Computed values

According to r2SCAN+D3(BJ)-ATM, a neutral missing titanium atom (V_Ti) (15-fold site) in Ti3InO [Cmcm, #63] (pure-element reservoirs, 30-atom supercell) has a defect formation energy of 2.0 eV.
At the DFT (r2SCAN) level, the (11-20) surface of Th2N2S [P-3m1] (8.0 Å film) shows an electron affinity (EA) of 1.9 eV.
At the hybrid DFT (HSE06) level, the (100) surface of AgCd2GaSe4 [I-42m, #121] (film 6.0 angstroms in thickness) shows a surface energy of 0.5 J/m^2.
At the DFT (r2SCAN) level, a thin (100)-oriented layer of Rh4NiZn (approximately 13 Å thick, indexed in the unit cell of the ordered structure) shows a work function Φ of 5.0 eV.
At the PET-MAD-S 1.6 (machine-learned potential) level, Pt3Pd2Zn4 [P-3m1, #164] shows a single-crystal elastic constant C44 of 39.54 GPa, a Poisson's ratio (Hill) of 0.391, a longitudinal sound velocity vl (polycrystalline) of 3.891 km/s, a polycrystalline transverse sound velocity of 1.646 km/s and an elastic-constant Debye temperature TD of 228.4 K.
At the PET-OMAD-S (machine-learned potential) level, the (11-20) surface of NaGeP [P63mc, #186] (film 5.4 angstroms in thickness) shows a surface energy of 0.6 J/m^2.
At the PET-OMat-S (machine-learned potential) level, tin at the indium position (Sn_In) in InGa3 [P4mm, #99] (on 1 of 8 sublattice sites) (remark: doubtful: it relaxed to a cell whose proportions differ from the given one's by over 8%) shows a substitution energy of 0.0 eV.
According to DFT (r2SCAN), RbO2F2 [C2/m, #12] (remark: doubtful: it includes the strain energy of another functional's geometry) has a ΔEf of -1.0 eV atom⁻¹.
In the lab, YF3 (Pnma) shows a formation enthalpy of -1718 kJ/mol (at 298 K). At the SCAN+rVV10 level, YF3 (yttrium trifluoride) [P-3c1, #165] (remark: doubtful: it includes the strain energy of another functional's geometry) shows a ΔEf of -4.5 eV atom⁻¹.
According to HISS, the (110) surface of rocksalt scandium monoselenide (film 3.8 angstroms in thickness) (remark: doubtful: it includes the strain energy of another functional's geometry) has a surface energy of 0.8 J/m^2.
According to TM, a neutral missing copper atom (V_Cu) in Y2AuCuSi2 [P-6m2, #187] (pure-element reservoirs, 24-atom supercell) (remark: doubtful: it includes the strain energy of another functional's geometry) has a defect formation energy of 1.4 eV.
According to DFT (LDA), a neutral missing germanium atom (V_Ge) in a sheet of AlGeTe3 (pure-element reservoirs, 40-atom supercell) (remark: doubtful: it includes the strain energy of another functional's geometry) has a defect formation energy of 2.4 eV.
At the r2SCAN+rVV10 level, neutral antisite nickel on the cobalt sublattice (Ni_Co) in CoPdNi2 [Cm, #8] (pure-element reservoirs, 36-atom supercell) (remark: doubtful: it includes the strain energy of another functional's geometry) shows a defect formation energy of 0.2 eV.
At the DFT (r2SCAN) level, an isolated sheet of VPt2S4Te2 [C2/m, #12] (1-layer slab) shows a calculated VBM–CBM gap of 0.0 eV.
According to DFT (r2SCAN), the (010) surface of Ag2Te3 [Immm, #71] (film 4.3 angstroms in thickness) has a surface energy of 0.5 J/m^2.
At the r2SCAN+SOC level, Ba5Pt2In [Fmmm, #69] shows a density of states N(E) averaged over approximately EF ± 0.4 eV of 0.727 states/eV per atom.
According to TASK, the (101) surface of Rb2PdBr4Cl2 [I4/mmm, #139] (film 5.9 angstroms in thickness) has an electron affinity (EA) of 5.1 eV.
According to hybrid DFT (HSE06), the (100) surface of In4GaP4As [I-4m2, #119] (film 6.2 angstroms in thickness) has a calculated VBM–CBM gap of 0.9 eV.
At the rVV10 level, TaNbSn2S4Se4 [P-1] shows a calculated VBM–CBM gap of 0.0 eV.
According to r2SCAN+SOC, the (001) surface of RbMnO4 [Pnma] (7.6 Å film) (remark: doubtful: it includes the strain energy of another functional's geometry) has a surface energy of 0.1 J/m^2.
According to optB86b-vdW, the (110) surface of SbAs2Se6 [C2/c] (15.8 Å film) (remark: doubtful: it includes the strain energy of another functional's geometry) has a surface energy of 0.4 J/m^2.
At the DFT (PBEsol) level, neutral antisite indium on the antimony sublattice (In_Sb) (next to 3 Ga and 1 In) in InGa3AsSb3 [R3m, #160] (supercell of 32 atoms) shows a density of states N(E) averaged over approximately EF ± 0.4 eV of 0.175 states/eV per atom.
At the DFT (PBEsol) level, FeCo3B4 [Pm] shows a ΔEf of -0.5 eV atom⁻¹.
At the HSEsol level, Cl substituting for O in La2BiO2 [I4/mmm] (1 in 10) (remark: doubtful: the average over energy may be far from the value at the Fermi level itself, and can even change the other way) shows a density of states N(E) averaged over approximately EF ± 0.4 eV of 0.074 states/eV per atom.